First-principles data

SrCaBi4O8 (Cm), (100) plane strained biaxially by -1.2% | r2SCAN+D3(BJ) | lattice constant a 19.26 Å | lattice constant b 4.233 Å | lattice constant c 5.889 Å | density 7.568 g/cm³ | mean distance to the nearest neighbour 2.118 Å | shortest distance from O to its first shell of neighbours 2.008 Å
Ta5V (P4/mmm) | r²SCAN | lattice constant a 3.251 Å | lattice constant c 9.829 Å | density 15.28 g/cm³ | mean distance to the nearest neighbour 2.804 Å | mean distance from V to its 8 nearest neighbours 2.756 Å
SnZr3STe7 (P3m1), (0001) plane strained biaxially by -2.4% | r2SCAN+rVV10 | lattice constant a 3.881 Å | lattice constant c 27.11 Å | density 6.186 g/cm³ | mean distance to the nearest neighbour 2.839 Å | shortest distance from Sn to its first shell of neighbours 2.896 Å | longest distance from Sn to its first shell of neighbours 2.896 Å
Ca3SnF2 (Cmcm), (001) plane strained biaxially by +1.6% | r²SCAN | lattice constant a 9.119 Å | lattice constant b 11.80 Å | lattice constant c 5.214 Å | density 3.279 g/cm³ | mean distance to the nearest neighbour 2.471 Å | shortest distance from F to its first shell of neighbours 2.293 Å
LiHgI3 (C2/m) | r2SCAN+D3(BJ) | lattice constant a 14.47 Å | lattice constant b 4.314 Å | lattice constant c 11.77 Å | density 5.328 g/cm³ | mean distance to the nearest neighbour 2.813 Å | β of the conventional cell 93.83 °
ordered Sn0.125Ge0.25Si0.625 (Pmm2) | r²SCAN | lattice constant a 3.977 Å | lattice constant b 3.981 Å | lattice constant c 11.31 Å | density 3.750 g/cm³ | mean distance to the nearest neighbour 2.420 Å
LaBiRuAlO6 (R3) | r²SCAN | lattice constant a 5.589 Å | lattice constant c 12.97 Å | density 8.122 g/cm³ | mean distance to the nearest neighbour 2.018 Å | shortest distance from Bi to its first shell of neighbours 2.351 Å | longest distance from Bi to its first shell of neighbours 2.423 Å
LaZnAl (Imm2), (001) plane strained biaxially by -1% | r²SCAN | lattice constant a 4.627 Å | lattice constant b 7.689 Å | lattice constant c 7.673 Å | density 5.627 g/cm³ | mean distance to the nearest neighbour 2.828 Å | shortest distance from Zn to its first shell of neighbours 2.663 Å
3R-gallium selenide, uniaxial strain ∥ [1-100]: +1.6% | HSE06+D3 | lattice constant a 3.802 Å | lattice constant c 24.45 Å | density 4.886 g/cm³ | mean distance to the nearest neighbour 2.456 Å | shortest distance from Ga to its first shell of neighbours 2.450 Å | longest distance from Ga to its first shell of neighbours 2.473 Å; vs expt.: unstrained GaSe (hexagonal, P63/mmc): density = 5.03 g/cm³; unstrained GaSe (hexagonal, c = 23.86 polytype, R3m): a = 3.74, c = 23.86 Å
Sn2SiGe3 (Imm2) | r²SCAN | lattice constant a 4.164 Å | lattice constant b 4.206 Å | lattice constant c 17.94 Å | density 5.109 g/cm³ | mean distance to the nearest neighbour 2.524 Å
LaAg2Al2 (I4/mmm), -0.75% biaxial strain in the (110) plane | r²SCAN | lattice constant a 4.536 Å | lattice constant c 10.39 Å | density 6.349 g/cm³ | mean distance to the nearest neighbour 2.757 Å | shortest distance from Ag to its first shell of neighbours 2.624 Å | longest distance from Ag to its first shell of neighbours 2.624 Å
Ca2Cu3 (P-3m1) | r²SCAN | lattice constant a 4.118 Å | lattice constant c 8.051 Å | density 3.803 g/cm³ | mean distance to the nearest neighbour 2.575 Å
ordered In0.5Al0.5N (P3m1), pressurized to 5 GPa | r²SCAN | lattice constant a 3.275 Å | lattice constant c 5.415 Å | density 5.606 g/cm³ | mean distance to the nearest neighbour 1.934 Å | shortest distance from Al to its first shell of neighbours 1.844 Å | longest distance from Al to its first shell of neighbours 1.966 Å
ordered Ga0.75Al0.25N (P3m1), (0001) plane strained biaxially by -1.2% | r²SCAN | lattice constant a 3.129 Å | lattice constant c 10.35 Å | density 5.527 g/cm³ | mean distance to the nearest neighbour 1.913 Å | shortest distance from Al to its first shell of neighbours 1.886 Å | longest distance from Al to its first shell of neighbours 1.899 Å
LiLa2AuO2Se2 (P-4m2), +1.6% biaxial strain in the (001) plane | r²SCAN | lattice constant a 4.190 Å | lattice constant c 8.945 Å | density 7.103 g/cm³ | mean distance to the nearest neighbour 2.534 Å | shortest distance from Li to its first shell of neighbours 2.665 Å | longest distance from Li to its first shell of neighbours 2.963 Å
NiPtCu2 (C2/m) | r²SCAN | lattice constant a 4.560 Å | lattice constant b 2.633 Å | lattice constant c 8.439 Å | density 12.69 g/cm³ | mean distance to the nearest neighbour 2.513 Å | mean distance from Ni to its 12 nearest neighbours 2.553 Å
Sc2In2AlN5 (C2/m) | r²SCAN | lattice constant a 10.57 Å | lattice constant b 3.178 Å | lattice constant c 7.759 Å | density 6.117 g/cm³ | mean distance to the nearest neighbour 2.179 Å | β of the conventional cell 119.9 °
LaRhF6 (R-3) | PBEsol (remark: doubtful) | lattice constant a 5.716 Å | lattice constant c 14.83 Å | density 4.222 g/cm³
L12 Pt3Ni | r²SCAN | lattice constant a 3.852 Å | density 18.70 g/cm³ | mean distance to the nearest neighbour 2.724 Å | shortest distance from Pt to its first shell of neighbours 2.724 Å | longest distance from Pt to its first shell of neighbours 2.724 Å
RaN2 (C2/c) | r²SCAN | lattice constant a 7.338 Å | lattice constant b 4.535 Å | lattice constant c 7.535 Å | density 6.970 g/cm³ | mean distance to the nearest neighbour 1.728 Å | β of the conventional cell 105.1 °
NH4At (Imm2), (001) plane strained biaxially by -1% | r²SCAN | lattice constant a 5.336 Å | lattice constant b 7.352 Å | density 3.699 g/cm³ | mean distance to the nearest neighbour 1.298 Å | shortest distance from At to its first shell of neighbours 2.652 Å | longest distance from At to its first shell of neighbours 2.872 Å
RbK2LaBr6 (R3) | r²SCAN | lattice constant a 8.217 Å | lattice constant c 21.43 Å | density 3.109 g/cm³ | mean distance to the nearest neighbour 3.062 Å
Ag2CdSiS4 (I-42m) | HSE06 | lattice constant a 5.559 Å | lattice constant c 11.65 Å | density 4.468 g/cm³ | mean distance to the nearest neighbour 2.298 Å | mean distance from Ag to its 4 nearest neighbours 2.563 Å
rhombohedral molybdenum disulfide, pressurized to 4 GPa | rev-vdW-DF2 | lattice constant a 3.141 Å | lattice constant c 17.54 Å | density 5.320 g/cm³ | mean distance to the nearest neighbour 2.397 Å | shortest distance from Mo to its first shell of neighbours 2.396 Å | longest distance from Mo to its first shell of neighbours 2.398 Å; vs expt.: MoS2 (3-layer polytype, R3m) at ambient pressure: a = 3.17, c = 18.38 Å; MoS2 (3R, R3m) at ambient pressure: density = 5.0098 g/cm³ (single crystal)